Simulation summary

ordered In<sub>0.5</sub>Ga<sub>0.5</sub>N (space group P3m1), (11-20) in-plane biaxial strain of +1.5% / PET-OMAD-S (machine-learned potential) / volume 13.7 Å³ per atom
VHfZrNbO8 (space group I-4), at 6 GPa / r²SCAN+D3(BJ) / volume 10.4 Å³ per atom
ZrGeSi<sub>2</sub>O<sub>8</sub> (space group C2), (100) in-plane biaxial strain of -3% / rigid-ion Morse (force field) / volume 15.2 Å³ per atom
Cd₆SSeTe₄ (space group P3) / Stillinger-Weber (force field) / volume 31.2 Å³ per atom
ordered Hg<sub>0.5</sub>Mg<sub>0.5</sub>Se<sub>0.5</sub>Te<sub>0.5</sub> (space group Pmm2) / GGA-PBE / volume 32.0 Å³ per atom
purple plague (AuAl<sub>2</sub>) (space group Fm-3m) / GGA-PBE / volume 18.6 Å³ per atom [measured: volume = 18.00 Å³/atom (diffraction)]
LiCuGa<sub>2</sub>S<sub>4</sub> (space group Aem2) / GGA-PBEsol / volume 19.0 Å³ per atom
Li2CdSnS4 (space group Pmn21) / PET-MAD-S 1.6 (machine-learned potential) / volume 22.8 Å³ per atom [measured: volume = 22.48 Å³/atom (296 K, diffraction)]
CoAuSe<sub>4</sub> (space group P2<sub>1</sub>/c), (001) in-plane biaxial strain of +2% / GGA-PBE / volume 20.2 Å³ per atom
PdHg7 (space group Pmm2) / GGA-PBEsol / volume 23.3 Å³ per atom
AlAs / PET-OMat-S (machine-learned potential) / volume 23.6 Å³ per atom [measured: volume = 22.67 Å³/atom (diffraction)]
Sn<sub>2</sub>PtS<sub>4</sub>Se<sub>2</sub> (space group P3m1), under an applied pressure of 1 GPa / optB88-vdW / volume 22.5 Å³ per atom
ordered MgSn<sub>0.5</sub>Ge<sub>0.5</sub>O<sub>3</sub> (space group R3), (0001) in-plane biaxial strain of +0.5% / MACE-MPA-0 (machine-learned potential) / volume 11.0 Å³ per atom
VNbCN (space group R3m), (0001) in-plane biaxial strain of -2.4% / r²SCAN / volume 9.7 Å³ per atom
Fe (space group I4/mmm), +1% biaxial strain in the (001) plane / EAM (force field) (remark: doubtful: it relaxed to a cell whose proportions differ from the given one's by over 8%) / volume 12.2 Å³ per atom [measured: unstrained Fe (Im-3m): volume = 11.78 Å³/atom (298 K, diffraction)]
ordered Ta<sub>0.5</sub>Nb<sub>0.5</sub>Ir (space group P4/mmm), (001) in-plane biaxial strain of +0.8% / GGA-PBEsol / volume 15.7 Å³ per atom
CSi<sub>3</sub> (space group P-4m2) / GGA-PBE / volume 14.9 Å³ per atom
Cs<sub>3</sub>VO<sub>4</sub> (space group I-42m) / GGA-PBEsol / volume 24.8 Å³ per atom
Nb<sub>2</sub>OC (space group Imm2) / GGA-PBEsol / volume 11.0 Å³ per atom
In<sub>3</sub>Cu<sub>5</sub>O<sub>4</sub> (space group Pm) / GGA-PBE / volume 17.5 Å³ per atom
LiInSn2O6 (space group Pmm2), -0.5% biaxial strain in the (001) plane / GGA-PBEsol / volume 13.7 Å³ per atom
half-Heusler TiPtGe (space group F-43m), (111) in-plane biaxial strain of -0.5% / GGA-PBEsol / volume 17.2 Å³ per atom
B<sub>4</sub>N<sub>3</sub>Sb (space group Cm) / GFN1-xTB (tight binding) / volume 10.4 Å³ per atom
YB<sub>3</sub>O<sub>6</sub> (space group Ibam) / r²SCAN+SOC / volume 9.8 Å³ per atom
ordered Sn<sub>0.25</sub>Ge<sub>0.25</sub>Si<sub>0.5</sub>O<sub>2</sub> (space group C2), (010) in-plane biaxial strain of -2% / MACE-MPA-0 (machine-learned potential) / volume 16.2 Å³ per atom
Pt3Zn3SnSb (space group Pmm2) / GGA-PBE / volume 17.4 Å³ per atom
wurtzite CdTe, uniaxial [1-100] strain of +1% / PET-OMat-S+D3(BJ) (machine-learned potential) / volume 34.8 Å³ per atom [measured: unstrained CdTe (F-43m): volume = 34.01 Å³/atom (diffraction)]
Li2SrTa2O7 (space group I4/mmm), +1.5% uniaxial strain along [001] / GGA-PBE / volume 12.3 Å³ per atom [measured: unstrained Li2SrTa2O7 (I4/mmm): volume = 11.83 Å³/atom (diffraction)]
Cs<sub>2</sub>TlBiBr<sub>6</sub> (space group Fm-3m), (001) in-plane biaxial strain of -0.8% / PET-OMAD-S+D3(BJ) (machine-learned potential) / volume 38.4 Å³ per atom
TiTaN (space group Cmmm) / GGA-PBE / volume 13.0 Å³ per atom
Ta3VO10 (space group Pm) / GGA-PBEsol / volume 13.3 Å³ per atom
FePtNi<sub>6</sub> (space group P4/mmm), uniaxial [100] strain of +1% / GGA-PBEsol / volume 11.2 Å³ per atom